Computed values

Calculations on tetragonal AgGa2Sc2 [P4/mbm, no. 127] with HSE06 yield a DOS near EF (about ±0.2 eV) of 0.483 states/eV per atom.
Calculations on a neutral tellurium vacancy (V_Te) (site 1 of 2) in rhombohedral La8Sb3SnTe4 [R-3m, no. 166] (32-site supercell, all Δμ = 0 relative to the elemental phases) with r2SCAN+D3(BJ)-ATM yield a defect formation enthalpy ΔHf of 4.75 eV.
With r²SCAN, we obtain for monoclinic Al4GaN10Sc4Y [C2, no. 5] a hole effective mass (harmonic mean over directions) of 0.501 mₑ and an enthalpy of mixing ΔH_mix from the C2/m end members YSc2Al2N5 and GaSc2Al2N5 of 0.445 meV per atom.
With r²SCAN, we obtain for a (10-10)-oriented film of GaHf2Ni4Zn (~10 Å thick) a workfunction of 3.82 eV.
Calculations on tetragonal Ag2Sr2Y [P4/mbm, no. 127] with r²SCAN yield a DOS near EF (about ±0.4 eV) of 0.836 states/eV per atom.
Calculations on orthorhombic CaO3Pd [Cmcm, no. 63] with LDA yield a theoretical energy band gap of 0.73 eV.
With DD-r2SCANH, we obtain for rubidium-site cesium (Cs_Rb) in tetragonal Bi3Mg4Rb [P4/mmm, no. 123] (1/4 substitution) a theoretical largest Eg near the Fermi energy of 1.212 eV and a theoretical E_LUMO − E_HOMO of 1.212 eV.
Calculations on gallium-site cadmium (Cd_Ga) (site 1 of 2) in tetragonal AgAuGa2Se4 [I-4, no. 82] (1/10 substitution) with r²SCAN yield an energy of substitution of 0.67 eV.
With LDA, we obtain for the (11-20) facet of rhombohedral AsCdInS [R3m, no. 160] (8.5 Å slab) an ionisation energy of 5.61 eV.
With PET-OMAD-S (machine-learned potential), we obtain for rhombohedral AuNSr2 [R-3m, no. 166] a bulk modulus K of 48 GPa.
With LDA, we obtain for the (100) surface of VPd5 [Cmmm] (5.8 Å film) a net spin moment of 0.18 μ_B/atom.
Calculations on neutral carbon in an interstitial position (C_i) in tetragonal Al2Mo5Ru [P-4m2, no. 115] (32 atoms/cell) with PBEsol yield a DOS near EF (about ±0.4 eV) of 0.585 states/eV per atom.
Calculations on rosiaite (O6PbSb2) with AM05 yield an average volume per atom of 14.9 Å^3/atom. As measured, O6PbSb2 (P-31m) has a volume of 14.49 Å³/atom (diffraction).
Calculations on trigonal Ag2S2Sr [P-3m1, no. 164] with PBEsol yield a Debye temperature derived from elastic moduli of 258.9 K.
Calculations on the (100) surface of SrPtGa3 [I4mm] (8.7 Å film) with HSE06 yield a DOS near EF (about ±0.2 eV) of 0.366 states/eV per atom.
Calculations on monoclinic AgAu2In4Pd4Zn [Cm, no. 8] with PBEsol yield a DOS near EF (about ±0.4 eV) of 0.315 states/eV per atom.
With PBEsol, we obtain for Sr substituting for In in antiperovskite Sc3InN [Pm-3m] (1 in 8) an energy of substitution of 5.93 eV.
With GFN1-xTB (tight binding), we obtain for orthorhombic NbS2Se6W3 [Imm2, no. 44] a DOS near EF (about ±0.4 eV) of 0.438 states/eV per atom.
With PBEsol, we obtain for V substituting for Ir in Ca4IrO6 [R-3c] (1 in 4) a total spin magnetic moment of the cell of 2 Bohr magnetons and a maximum local spin moment of 0.394 Bohr magnetons.
Calculations on the (11-20) facet of trigonal ILaNiO6 [P312, no. 149] (10.4 Å slab) with PBEsol yield an ionisation energy of 5.74 eV.
With r²SCAN, we obtain for the (110) surface of Pt5Au [P4/mmm] (3.9 Å film) a theoretical energy band gap of 0.00 eV.
Calculations on monoclinic Al5As3GaP3 [Pm, no. 6] with PBE0-1/3 yield a theoretical largest Eg near the Fermi energy of 3.227 eV and a theoretical E_LUMO − E_HOMO of 3.227 eV.
With r²SCAN, we obtain for Mn4GaAl5 [C2/m] a net spin moment of 1.15 μ_B/atom.
Calculations on the (110) surface of WPt4 [I4/m] (4.4 Å film) with r²SCAN yield a surface energy γ of 2.35 J m⁻².